Computed values

We ran PBEsol on AlBN2 in R3m (-1% biaxial strain in the (0001) plane) and found that its mean atomic volume is 8.1 Å3/atom.

We ran PBE on cubic barium bismuthate in #225 and found that its mean atomic volume is 17.7 Å3/atom. Measurements on it find a volume of 16.90 Å³/atom (diffraction).

When monoclinic zirconium titanium nitride (ZrTiN₂) in #12 (chemically ordered, C2/m) is calculated with r2SCAN, the mean atomic volume is 10.9 Å3/atom.

We ran rev-vdW-DF2 on monoclinic W-Ag compound W₃Ag in #10 (5 GPa) and found that its mean atomic volume is 15.9 Å3/atom.

When CoPt3Si4 in Pm (+1.5% biaxial strain in the (001) plane) is calculated with PBEsol, the mean atomic volume is 14.2 Å3/atom.

We ran PET-OMAD-S (machine-learned potential) on hexagonal Zn₃InPAs₂ in #187 and found that its mean atomic volume is 20.4 Å3/atom.

When orthorhombic lanthanum lutetium aluminum oxide (La₂LuAl₃O₉) in #65 (2.5 GPa) is calculated with PBE, the mean atomic volume is 10.6 Å3/atom.

We ran PBE on MgZn3S4 in Pmm2 (+2% biaxial strain in the (001) plane) and found that its mean atomic volume is 21.2 Å3/atom.

When trigonal copper indium gallium oxide (Cu₂InGaO₄) in #164 (+1.5% uniaxial deformation along [0001]) is calculated with PBEsol, the mean atomic volume is 12.3 Å3/atom.

When K2ClBr in R-3m (-1.5% uniaxial strain along [11-20]) is calculated with vdW-DF-cx, the mean atomic volume is 33.6 Å3/atom.

We ran PBEsol on TlSe-type thallium indium ditelluride in #140 and found that its mean atomic volume is 31.5 Å3/atom. In experiments on it, the volume is 32.28 Å³/atom (diffraction).

We ran SevenNet-0 (machine-learned potential) on orthorhombic Tl₆SiGeF₁₄ in #65 (3 GPa) and found that its mean atomic volume is 16.3 Å3/atom.

When trigonal Ge₃Sn₂C₃ in #156 (6 GPa) is calculated with rev-vdW-DF2, the mean atomic volume is 15.1 Å3/atom.

We ran PET-MAD-S 1.6 (machine-learned potential) on hexagonal KGeAsCl₂ in #187 (1.5 GPa) and found that its mean atomic volume is 27.4 Å3/atom.

We ran r2SCAN on cubic tungsten triselenide in #221 and found that its mean atomic volume is 29.6 Å3/atom.

We ran MACE-MPA-0 (machine-learned potential) on trigonal SiGe in #164 and found that its mean atomic volume is 21.8 Å3/atom.

When wurtzite ZnS in P63mc is calculated with PBE+D3(BJ), the mean atomic volume is 19.8 Å3/atom. In experiments on ZnS (P63mc), the volume is 19.81 Å³/atom (diffraction).

When rhombohedral mercury zinc selenide (Hg₄ZnSe₅) in #160 (+2% uniaxial deformation along [0001]) is calculated with Stillinger-Weber (force field), the mean atomic volume is 27.2 Å3/atom.

We ran PBEsol on AuGaAl in F-43m and found that its mean atomic volume is 18.3 Å3/atom.

When beta-tin in #141 is calculated with LDA, the mean atomic volume is 26.0 Å3/atom. In experiments on it, the volume is 27.05 Å³/atom (diffraction).

When monoclinic Li₄ZrCO₆ in #5 (16 GPa) is calculated with AM05, the mean atomic volume is 9.0 Å3/atom.

When orthorhombic silica in #63 ((100) in-plane biaxial strain of +1%) is calculated with PET-OMAD-S (machine-learned potential), the mean atomic volume is 18.5 Å3/atom. Experiment gives unstrained SiO2 (P3221) a volume of 12.56 Å³/atom (diffraction).

We ran PBEsol on Al2BN3 in P3m1 and found that its mean atomic volume is 9.0 Å3/atom.

When hexagonal hafnium aluminum nitride (Hf₄AlN₃) in #194 is calculated with PBE, the mean atomic volume is 13.8 Å3/atom.